Simulation summary

HSE06+D3 predicts that monoclinic CdClI (space group #11) (under uniaxial strain of +3.6% in the [001] direction, other dimensions fixed) (remark: doubtful) has a harmonic mean of the directional hole effective masses of 0.728 m0. N12 gives Co5Pd (space group P-3m1) a V/N of 11.3 A^3/atom. DFT (PBEsol) gives trigonal MgGeZnSe3 (space group #156) a V/N of 20.2 A^3/atom. HSE06 hybrid DFT gives Mg2Ta3O8 (space group C2/m) (remark: doubtful: it includes the strain energy of another functional's geometry) a formation energy of -2.66 eV/atom. MACE-MPA-0 (machine-learned potential) gives monoclinic SrCa2Te3 (space group #12) (C2/m ordering) a bulk modulus B_0 of 34 GPa. PET-OMat-S (machine-learned potential) predicts that orthorhombic Ba2HgAs2 (space group #36) (remark: without LO-TO splitting) has a highest optical phonon frequency at Γ of 145 cm⁻¹. r2SCAN meta-GGA gives orthorhombic Zr4TiTaN6 (space group #38) (+2% (100) biaxial strain) a unit-cell parameter a of 5.392 angstrom, a length of lattice vector b of 3.172 angstrom, a unit-cell parameter c of 16.48 angstrom, a volumetric mass density of 7.985 g/cc, a nearest-neighbor distance averaged over all atoms of 2.241 angstrom and a shortest center-to-vertex distance in the Ti coordination polyhedron of 2.234 angstrom. B1WC predicts that cubic silver tetracyanoborate (AgBC4N4) (space group #215) (P = 3 GPa) has a V/N of 17.5 A^3/atom. HSE06 hybrid DFT predicts that orthorhombic ordered YSc0.5Al0.5N2 (space group #25) has a volumetric mass density of 5.175 g/cc, a nearest-neighbor distance averaged over all atoms of 2.215 angstrom, a unit-cell parameter a of 3.218 angstrom, a length of lattice vector b of 4.715 angstrom, a unit-cell parameter c of 6.469 angstrom and an average of the 6 shortest interatomic distances from the Al site of 2.226 angstrom. DFT-LDA gives Nb5Pt2 (space group I4/mmm) a density of states N(E) averaged over approximately E_F ± 0.2 eV of 0.942 states/eV per atom. MACE-MPA-0 (machine-learned potential) predicts that orthorhombic Rh4PdNi (space group #38) has a formation energy of 0.07 eV/atom. PBEsol+SOC gives trigonal ordered TaSnS3.5Se0.5 (space group #156) a density of states N(E) averaged over approximately E_F ± 0.4 eV of 0.316 states/eV per atom. r²SCAN+rVV10 gives monoclinic WTi3S7Te (space group #6) a formation energy of -1.17 eV/atom. GLLB-SC gives monoclinic Li2CdSiS2Se2 (space group #9) (+0.75% (001) biaxial strain) a calculated minimum direct band gap of 3.432 eV. DFT (PBEsol) gives tetragonal SmTi2FeN (space group #123) (P = 3 GPa) a V/N of 15.1 A^3/atom. optB88-vdW gives monoclinic tin monosulfide (SnS) (space group #11) (+2% (001) biaxial strain) a harmonic mean of the directional hole effective masses of 0.195 m0. In experiments on unstrained SnS (orthorhombic, Pnma), the hole mass is 0.95 m_e (density-of-states). r2SCAN meta-GGA predicts that B2 uranium antimonide has a total energy with respect to the NaCl-type structure of 105.8 meV/atom, a ν_H of 0.337, a polycrystalline P-wave velocity of 3.314 km/s, an isotropic aggregate V_S of 1.645 km/s and an elastic Debye temperature θ_D of 184.5 K. rev-vdW-DF2 predicts that monoclinic LiYI4 (space group #11) has an energy difference ΔE with respect to the P2/m ordered configuration of 72.19 meV/atom. PET-OMat-S (machine-learned potential) gives Mg2Zn2Se3Te (space group P3m1) a bulk modulus B_0 of 45 GPa. DFT (PBEsol) gives tetragonal Na5CuN2 (space group #139) (uniaxial strain ε = +0.5% along [001]) a V/N of 23.0 A^3/atom. HISS predicts that orthorhombic CaCu2O3 (space group #59) has a density of states N(E) averaged over approximately E_F ± 0.4 eV of 0.190 states/eV per atom. HSE06 hybrid DFT gives cubic perovskite strontium metasilicate (-1% (001) biaxial strain) a V/N of 9.6 A^3/atom. In the lab, unstrained SrSiO3 (C2/c) shows a volume of 14.92 Å³/atom (293 K, diffraction). AM05 gives tetragonal La2Rh4FeSb3 (space group #115) (using the La2Rh4FeAs3 cell parameters) a calculated band gap of 0.00 eV. AM05 predicts that tetragonal PdPtAuZn (space group #139) has a density of states N(E) averaged over approximately E_F ± 0.2 eV of 0.367 states/eV per atom.